Calculated properties

Cd₂HgS₃ in #186
functional: PET-MAD-S 1.6 (machine-learned potential)
volume: 25.6 Å³/atom

MnNiPdSe₆ in #149
functional: r2SCAN+rVV10
remark: not the ground state
volume: 19.7 Å³/atom

LaY₂Al₉ in #166
functional: LDA
volume: 19.2 Å³/atom

stannite Cu₂CdSnTe₄
functional: PET-OMAD-S (machine-learned potential)
volume: 29.6 Å³/atom

CdHgZn₃Se₅ in #44
functional: Stillinger-Weber (force field)
volume: 24.7 Å³/atom

Pb2NiN2 in Fmmm
functional: r²SCAN
volume: 17.9 Å³/atom

Cu₂CdGeSe₂S₂ in #1
functional: PBEsol
volume: 21.0 Å³/atom

ZrTiTa₄Mo₆ in #12, at 7.5 gigapascals
functional: r²SCAN
volume: 16.2 Å³/atom

CuInAl₄O₈ in #216
functional: r2SCANh
volume: 9.8 Å³/atom

Sc₂HfIr₂ in #164, +0.75% uniaxial strain parallel to [11-20]
functional: PBEsol
volume: 19.4 Å³/atom

Ti2WAl5 in Pmm2
functional: r²SCAN
volume: 15.5 Å³/atom

Au₅Pt₃ in #123
functional: r²SCAN
volume: 16.6 Å³/atom

manganese monoxide (MnO) in #36
functional: PBEsol
volume: 12.0 Å³/atom
measured: MnO (Fm-3m): volume 10.96 Å³/atom (diffraction)

ordered Mg₀.₅Zn₀.₅O in #164
functional: SCAN+rVV10
volume: 9.4 Å³/atom

SrMg₂Zr₃N₆ in #12
functional: r²SCAN
volume: 12.7 Å³/atom

Fr₂CsK₃Cl₆ in #12
functional: r²SCAN
volume: 37.5 Å³/atom